With DFT-HSE06, we obtain for the (100) surface of ScIn3GaN5 [Imm2] (5.2 Å film) (remark: doubtful: the cells may differ in a second way, such as a distortion that only some of them made, so their differences needn't come from the stated change) an IP of 4.8 eV.

With PET-OMat-S (machine-learned potential), we obtain for Ti3NiS6(11-20) surface [R-3, #148] (5.8 Å film) a surface energy of 0.5 J m⁻².

With DFT-r2SCAN, we obtain for Cd substituting for Ag (site 3 of 6) in Ag2Cu [P3m1] (1 in 24) a density of states N(E) averaged over approximately EF ± 0.4 eV of 0.262 states/eV per atom.

Calculations on a Zr_Ta center in HfTaN [P4/nmm, #129] (1 in 8) with r2SCAN-L yield a density of states N(E) averaged over approximately EF ± 0.4 eV of 0.465 states/eV per atom.

Calculations on CrAl12(001) surface [Im-3, #204] (11.2 Å film) with DFT-PBEsol yield a surface energy of 1.3 J m⁻².

With LDA (VWN), we obtain for the (001) surface of ScAu3 [Pmmn] (5.0 Å film) (remark: doubtful: it includes the strain energy of another functional's geometry) a surface energy of 1.3 J m⁻².

With DFT-HSE06, we obtain for LiFeC2O6 [R-3, #148] (remark: not the ground state) a theoretical largest Eg near the Fermi energy of 3.368 eV, a theoretical E_LUMO − E_HOMO of 3.368 eV and a highest spin magnetic moment among all atomic sites of 4.231 μ_B.

Calculations on MgSc3In(010) surface [Cmcm, #63] (10.3 Å film) with DFT-PBEsol yield a work function of 3.2 eV.

With DFT-HSE06, we obtain for MgRh2Si [Cmcm, #63] a density of states N(E) averaged over approximately EF ± 0.4 eV of 0.358 states/eV per atom.

With DFT-r2SCAN, we obtain for a V_U× center in UCo2Si2 [Fmmm, #69] (30-atom cell) a density of states N(E) averaged over approximately EF ± 0.4 eV of 0.708 states/eV per atom, a spin polarization near the Fermi level of -14.85 %, a net μ_spin per cell of 0.762 μ_B and a highest spin magnetic moment among all atomic sites of 2.060 μ_B.

With DFT-PBEsol, we obtain for a (111) film of Mg3Ga (about 12 Å thick, with Al for the outermost Ga) a work function of 3.8 eV.

With DFT-r2SCAN, we obtain for YRu2AsP [Fmm2, #42] a density of states N(E) averaged over approximately EF ± 0.4 eV of 0.357 states/eV per atom.

With DFT-r2SCAN, we obtain for a Ni_Sn× center (site 2 of 3) in Ni2InSn [Pmm2, #25] (24-atom cell) an average outward breathing displacement of the defect's nearest neighbours of -0.061 Å and a maximum displacement of a host atom from its unrelaxed position of 0.081 Å.

With r2SCAN+SOC, we obtain for a Ni_Au center in Au2Ag7 [P-31m, #162] (16.7% Ni) (remark: doubtful) a density of states N(E) averaged over approximately EF ± 0.4 eV of 0.286 states/eV per atom.

With vdW-DF3-opt2, we obtain for HfTiNi8 [P4/m, #83] an atomic volume of 12 A^3/atom.

Calculations on a freestanding sheet of Be2H3BO5 [P1, #1] (2 layers) with optPBE-vdW yield a theoretical band gap Eg of 0.0 eV.

Calculations on a Mo_Si center in magnesium orthosilicate (Mg2SiO4) [Cmc2_1, #36] (1 in 6) with DFT-HSE06 yield a lattice constant a of 2.807 Å, a b of 9.452 Å, a lattice parameter c of 9.457 Å, an avg. dopant–NN distance (6 neighbors) of 2.009 Å and a volume change per atom of 3.677 %.

Calculations on As substituting for S (site 2 of 2) in Sc3InS6 [R3] (16.7% As) with r2SCAN+rVV10 yield a net μ_spin per cell of 1 μ_B and a highest spin magnetic moment among all atomic sites of 0.349 μ_B.

With MACE-MPA-0 (machine-learned potential), we obtain for La2Ni2In(100) surface [P4/mbm, #127] (11.3 Å film) a surface energy of 0.9 J m⁻².

With HSE06+D3(BJ), we obtain for a freestanding sheet of TaMoSe4 [Cm, #8] (1 layer) (remark: doubtful: this k-mesh is coarse for a metal) an IP of 5.8 eV.

Calculations on a Te_In× center in BaIn2Te4 [I422, #97] (28-atom cell) with r2SCAN+D3(BJ)-ATM yield a net μ_spin per cell of 1 μ_B and a highest spin magnetic moment among all atomic sites of 0.287 μ_B.

Calculations on a V_Al× center (site 2 of 3) in Y2NiAl8 [P4/mmm, #123] (33-atom cell, from the pure elements) with DFT-HSE06 (remark: doubtful: it includes the strain energy of another functional's geometry) yield a formation enthalpy of 1.6 eV.

Calculations on VReMoO8 [P3m1, #156] with DFT (LDA) yield a density of states N(E) averaged over approximately EF ± 0.4 eV of 0.325 states/eV per atom, a spin polarization near the Fermi level of 56.68 % and a highest spin magnetic moment among all atomic sites of 1.348 μ_B.

Calculations on the (110) surface of ScZrP2 [P4/mmm] (7.9 Å film) with DFT-r2SCAN yield a work function of 3.7 eV.

Calculations on a film with its surfaces parallel to the (100) planes of Sc2Zn2Sn (about 10 Å thick (on the ordered crystal's own axes)) with DFT-PBEsol yield a lattice constant a of 4.132 Å, a b of 6.778 Å, an average nearest-neighbour interatomic distance of 2.655 Å and a distance between the outermost atomic planes of 8.924 Å.

Calculations on a Ge_Ga center in gallium(II) iodide (GaI2) [C2/m, #12] (1 in 8) with HSE06+D3(BJ) yield a theoretical largest Eg near the Fermi energy of 1.118 eV and a theoretical E_LUMO − E_HOMO of 0.000 eV.

With DFT-HSE06, we obtain for Ga4AlIn5P4Sb6 [Cm, #8] (remark: doubtful: it includes the strain energy of another functional's geometry) an energy of mixing ΔE_mix (reference states: Ga2Al3P2Sb3 and Ga2In3P2Sb3, both in space group R3m) of -3.443 meV atom⁻¹.

With TM, we obtain for the (100) surface of BaPdCuSb2 [P4/nmm] (4.7 Å film) a work function of 3.5 eV.

Experiment gives AuSn4 (Ccce) a = 6.516 Å (298 K, Bond X-ray diffractometry, on the paper's own axes). Experiment gives AuSn4 (η, PtSn4 type, Aea2) a density of 9.2 g/cm³. With DFT-r2SCAN, we obtain for eta-AuSn4 [Ccce, #68] a lattice constant a of 6.490 Å, a b of 12.03 Å, a lattice parameter c of 6.534 Å, a volumetric mass density of 8.748 g/cc, an average nearest-neighbour interatomic distance of 2.891 Å and a shortest interatomic distance of 2.891 Å.

With TM, we obtain for a V_Hf× center (site 1 of 3) in Hf5In3 [Cmmm, #65] (32-atom cell, In-rich) (remark: doubtful: it includes the strain energy of another functional's geometry) a formation enthalpy of 2.0 eV.

Calculations on Se substituting for Te (5-fold site) in a sheet of InSbTe2 (1 in 16) with DFT-HSE06 yield a work function of 4.0 eV.

Calculations on a Cu_i× center in Y3NiCu2Al3 [P31m, #157] (27-atom cell) with HISS yield a density of states N(E) averaged over approximately EF ± 0.4 eV of 0.457 states/eV per atom.